Crystal; Symmetry; Case; Method; Remark; Result; experiment
(10-10) Fr₂HCl surface; R-3m, no. 166; 8.2 Å thick layer; HSE06; -; electron affinity (EA) 1.08 eV; -
BaSi₂; P6/mmm, no. 191; Ba-site Cs (Cs_Ba), x_Cs = 4.17%; PBEsol; -; density of electronic states g(E) within roughly 0.4 eV on either side of the Fermi level 0.515 states/eV per atom; -
Ti₉In₂GaN₃; P-3m1, no. 164; -; vdW-DF-cx; doubtful: it includes the strain energy of another functional's geometry; mixing energy relative to Ti₃InN and Ti₃GaN in the Pm-3m structure 3.225 meV/atom; -
BaIr₂; P4₃32, no. 212; Ir-site Cu (Cu_Ir), 1 out of 16; r²SCAN+SOC; doubtful: it includes the strain energy of another functional's geometry; substitution energy 1.33 eV; -
MgBi2O6; P42/mnm; -; HSE06; -; "calculated largest gap near EF 1.044 eV; calculated occupied-unoccupied gap 1.044 eV"; optical gap = 1.8 eV (at an unstated temperature, on a degenerate n-type polycrystal)
La₂Hf₂O₅Se₂; I4/mmm, no. 139; -; PBEsol; -; "c13 82.96 GPa; c33 159.4 GPa; c44 36.62 GPa; ν_VRH 0.305; longitudinal sound speed in the polycrystalline material 5.137 km s⁻¹; S-wave velocity of the polycrystalline material 2.721 km s⁻¹"; -
FeNi₂W; P4/mmm, no. 123; -; PET-OMat-S (machine-learned potential); -; "Hill shear modulus 115.3 GPa; VRH Young's modulus 297.0 GPa; c11 331.7 GPa; c12 187.6 GPa; c13 176.0 GPa; c33 354.4 GPa"; -
Cd₄MgHgZn₂Te₈; Imm2, no. 44; -; PBEsol; -; E_f -0.40 eV/atom; -
(110) CuBO₂ surface; I-42d, no. 122; 6.1 Å thick layer; r²SCAN+D3(BJ)-ATM; -; ionization energy 5.26 eV; -
LaPt2SnP; P4/nmm; (110) surface, 4.5 Å film; PET-OMat-S (machine-learned potential); -; surface energy 0.72 J/m^2; -
SrTa₂O₆; -; thin (010)-oriented layer, about 8 Å thick, orientation given in the ordered crystal's axes, with vanadium in place of the outermost tantalum; optPBE-vdW; -; electron affinity (EA) 4.17 eV; -
(100) La₂Ru₂Al surface; Immm, no. 71; 8.0 Å thick layer; HSE06; doubtful: it includes the strain energy of another functional's geometry; surface energy 1.08 J/m^2; -